* ZrCrAgS4 in P2/m: GGA-PBEsol cell volume per atom 19.6 Å3/atom
* CaFe2HfO6 in R32: GGA-PBEsol cell volume per atom 10.2 Å3/atom
* Li2S (lithium sulphide) in P6_3/mmc: SevenNet-l3i5 (machine-learned potential) cell volume per atom 14.3 Å3/atom [experiment: Li2S (Fm-3m): volume 15.62 Å³/atom (diffraction)]
* Au5CuSn6 in P-3m1, -0.8% biaxial strain in the (0001) plane: r²SCAN cell volume per atom 22.0 Å3/atom
* Mo2CoNiSi2 in R-3m, -1.5% uniaxial strain along [11-20]: GGA-PBEsol cell volume per atom 14.2 Å3/atom
* CuPd3 in Pmmm: GGA-PBEsol cell volume per atom 13.9 Å3/atom
* CoMo3B3 in Cmcm: GGA-PBE cell volume per atom 10.3 Å3/atom
* Sn2Ni5Pd in Pmm2: GGA-PBE cell volume per atom 13.6 Å3/atom
* Cu2SiP2 in Pmmm, at 20 GPa: MACE-MPA-0 (machine-learned potential) cell volume per atom 13.0 Å3/atom
* CuO (copper(II) oxide) in P4_2/mmc: GGA-PBE cell volume per atom 11.2 Å3/atom [experiment: CuO (C2/c): volume 10.11 Å³/atom (diffraction)]
* Ti5PbBa4O15 in P4/mmm, uniaxial [110] strain of -0.5%: r²SCAN cell volume per atom 12.6 Å3/atom
* Ga4SeS3 in P3m1, +0.8% (0001) biaxial strain: PET-MAD-S 1.6+D3(BJ) (machine-learned potential) cell volume per atom 22.4 Å3/atom
* ZnSiN2 (zinc silicon nitride) in R3m, external pressure of 10 GPa: r²SCAN cell volume per atom 10.0 Å3/atom
* Bi3Al2In in P3m1: LDA cell volume per atom 25.0 Å3/atom
* SnTiBa2O6 in P4/mmm, -0.5% (001) biaxial strain: GGA-PBE cell volume per atom 13.8 Å3/atom
* HfZrN2 in P4/mmm: r²SCAN cell volume per atom 11.8 Å3/atom